In experiments on CsGaS2 (C2/c), a = 10.572, b = 10.571, c = 16.085 Å (monoclinic TlGaSe2 type, layered, single crystal, 293 K, single-crystal XRD, on the paper's own axes). With r²SCAN, we obtain for CsGaS$_2$-mC16 a cell parameter a of 7.497 Å, a unit-cell parameter b of 12.33 Å, a c-axis lattice parameter of 5.923 Å, a density ρ of 3.514 g/cc, an avg. NN distance r$_{NN}$ of 2.638 Å and an average nearest-neighbor distance around Cs (CN = 8) of 3.725 Å.
With LDA, we obtain for a Zn-on-Mg substitution (Zn$_{Mg}$) (site 3 of 3) in hexagonal LiMg$_7$ (P$\bar{6}$m2, no. 187) (doped at 1 in 21, biaxially strained by +0.5% in the (0001) plane) (remark: doubtful: it includes the strain energy of another functional's geometry) a substitutional energy of 0.11 eV.